{"compound": "BaNi2Ge2", "space_group": "I4/mmm, no. 139", "method": "r²SCAN+rVV10", "formation energy per atom [eV per atom]": -0.50}
{"compound": "ThW2Al20", "space_group": "Fd-3m", "method": "r2SCAN", "formation energy per atom [eV per atom]": -0.15}
{"compound": "Ra3SnS4", "space_group": "R3m, no. 160", "method": "r²SCAN with spin-orbit coupling", "CBM Rashba splitting parameter calculated with r²SCAN [eV Å]": 0.20, "uniaxial spin fraction at the CB edge (r2SCAN) [%]": 50, "overall proportion of CBM spin polarization along one axis from r2SCAN [%]": 50, "valley splitting Δv of the valence band edge at the r²SCAN level [meV]": 0.000}
{"compound": "BaCd2PbBi", "space_group": "Cmcm, no. 63", "method": "r2SCAN", "crystal density [g/cc]": 8.07, "energy above the convex hull of competing phases [meV/atom]": 54, "cohesive energy [eV per atom]": 2.29, "D(EF) [per eV per atom]": 0.36}
{"compound": "CoIrB2", "space_group": "P-6m2, no. 187", "method": "phonons alone in PBEsol, at 300 K", "electron MFP at 300 K [nm]": 18.8}
{"compound": "ScBeZn", "space_group": "Imma, no. 74", "method": "PBE", "crystal density [g/cc]": 4.43, "energy above the convex hull of competing phases [meV/atom]": 117, "cohesive energy [eV per atom]": 3.17, "D(EF) [per eV per atom]": 0.75}
{"compound": "double perovskite Sr2MgWO6", "space_group": "I4/m, no. 87", "method": "HSE06", "computed bandgap energy [eV]": 4.48, "expt.": "optical gap 3.6 eV (at room temperature, from the onset of optical absorption)"}
{"compound": "MgBe(CN2)2", "space_group": "C222, no. 21", "method": "HSE06", "formation energy per atom [eV per atom]": -0.50}
{"compound": "CuBe3", "space_group": "P63/mmc", "method": "linear response in PBEsol", "electron-phonon coupling constant λ": 0.43}
{"compound": "SrAuO2", "space_group": "P4/mmm", "method": "r²SCAN+rVV10, from the optical spectrum", "conduction-electron plasma energy [eV]": 5.37}
{"compound": "cubic antiperovskite Mg3SbN", "method": "a calculation of effective masses (r²SCAN on HSE06's structure, without spin-orbit coupling)", "effective hole mass mh* along the direction of smallest mass [mₑ]": 0.38, "effective hole mass mh* along the direction of largest mass [mₑ]": 0.38, "energy separation between the highest and second-highest valence bands at the VBM k-point [eV]": 0.00, "smallest vertical gap to the next band up among states near the conduction band edge [eV]": 1.57, "minimum splitting between the top two valence bands near the VBM [eV]": 0.00, "magnitude of the exchange splitting of the conduction band edge [eV]": 0.00}
{"compound": "LiOs2Be7Si2", "space_group": "R3m, no. 160", "method": "r2SCAN", "formation energy per atom [eV per atom]": -0.23}
{"compound": "PbMgSi2Se6", "space_group": "Fdd2, no. 43", "method": "r²SCAN+rVV10", "crystal density [g/cc]": 4.68, "energy above the convex hull of competing phases [meV/atom]": 77, "cohesive energy [eV per atom]": 3.74}
{"compound": "Cs3TlCl4", "space_group": "R3m, no. 160", "method": "r2SCAN", "electron effective mass [mₑ]": 1.25}
{"compound": "Ta3Se2", "space_group": "I4/mmm, no. 139", "method": "r2SCAN", "signed spin polarisation of the current (majority +, minority −) [%]": 0.0, "smallest principal value of the plasma frequency tensor [eV]": 1.69, "largest principal value of the plasma frequency tensor [eV]": 5.12, "ρλ figure of merit [10⁻¹⁶ Ω m²]": 18.2, "ρ0λ along the optimal transport axis [10⁻¹⁶ Ω m²]": 12.8, "resistivity × electron MFP, worst axis [10⁻¹⁶ Ω m²]": 112.4}
{"compound": "SrPbF6", "space_group": "R-3, no. 148", "method": "HSE06", "computed smallest direct band-gap energy Eg,dir [eV]": 5.20}